Compound  Space group  System  Functional  Remark  Result  measured
Sr2Pd2In  C2/c  (101) surface  r2SCAN  -  surface energy 0.7 J/m²  -
triclinic CsS2  P1  -  r2SCAN+rVV10  -  density 3.34 g/cm³; cohesive energy 3.16 eV/atom  -
monoclinic Ba2ZnCl6  P2_1  -  r2SCAN  -  volume 28 Å³ per atom  -
Mg-doped CuAlS2 (10^15 cm⁻³) grown at 950 °C with an anion share of 1 and a Cu share of 1  -  -  VASP (PBEsol with hybrid band edges)  -  log10 of the compensating charge per cm³ 18.82; supersaturation -1.38 eV  -
monoclinic CuTa3O8  C2/c  -  r2SCAN  -  net magnetic moment 0.0 μB per atom  -
B2 caesium hydride  -  -  DD-r2SCANH with spin-orbit coupling  -  calculated band gap 4.9 eV  CsH (Fm-3m): band gap = 4.4 eV (at zero pressure)
tetragonal ThNi2Sn2  P4/nmm  -  r2SCAN  -  formation energy -0.5 eV per atom  -
Te–Sn in 15 µm of silicon, doped to 1e16 cm⁻³  -  -  PBE plus HSE06's difference at one k-point, with HSE06 band edges  -  first level above the valence edge 0.672 eV; last level's depth under the conduction edge 0.193 eV  -
Sc2NF3  Pn-3m  -  r2SCAN  -  volume 11 Å³ per atom  -
monoclinic Pd2Pt5Rh2Te8  Cm  -  r2SCAN+rVV10  -  volume 22 Å³ per atom  -
tetragonal Ru3IrGa5  I4mm  -  a learned potential, which relaxed it where DFT didn't  -  volume, as a learned potential alone relaxes it 13.71 Å³ per atom; formation energy, as a learned potential alone relaxes it -0.380 eV per atom; energy above rivals, as a learned potential alone relaxes it 74 meV per atom  -
trigonal BaInGeH  P3m1  (01-12)-oriented surface  r2SCAN+rVV10  may be polar  surface energy 0.9 J/m²  -
Mg2IrH7  R-3m  -  r2SCAN  -  formation energy -0.2 eV per atom  -
rhombohedral Hf6Hg4C5  R-3m  -  r2SCAN  -  calculated band gap 0.0 eV  -
hexagonal Ni2ZrAl  P6_3/mmc  no spin  r2SCAN  -  formation energy -0.6 eV per atom  -
orthorhombic bismuth(III) iodide (BiI3)  Cmcm  -  r2SCAN  -  electronic permittivity by r2SCAN 7.32  BiI3 (R-3): electronic permittivity = 7.1 (in the basal plane)
CoS2  P-3m1  -  PBE  -  net magnetic moment 0.0 μB per atom  CoS2 (pyrite, Pa-3): saturation moment per atom = 0.28 μB
BP, doped with 10^17.9 cm⁻³ Ge, grown at 700 °C with anion share 0.9  -  -  VASP (PBEsol)  in holes, at the solubility limit  log10 of the doping limit per cm³ 13.21  -
WSe2: monolayer WSe2 with 3 Si added and 2 Se removed, structure a5fb7b  -  -  Ours   (PBEsol)  -  energy from the start 0.79 eV  -
orthorhombic Ba3Al2Si2  Immm  -  r2SCAN  -  calculated band gap 0.0 eV  -
tetragonal AcRhN  P4_2/mmc  -  r2SCAN  -  net magnetic moment 0.0 μB per atom  -
PbFCl-type HoSF  -  -  r2SCAN, with faces that a learned potential relaxed and DFT didn't  -  formation energy of a 5 nm particle, from slabs that a learned potential relaxed and DFT didn't -3.246 eV per atom  -
BaLaNi2N2  Pmn21  -  r2SCAN  -  density 6.42 g/cm³; energy above competing phases 33 meV/atom; cohesive energy 4.90 eV/atom; states at Fermi level 0.35 per eV per atom  -
rhombohedral LuInSe2  R-3m  -  r2SCAN+rVV10  -  net magnetic moment 0.0 μB per atom  -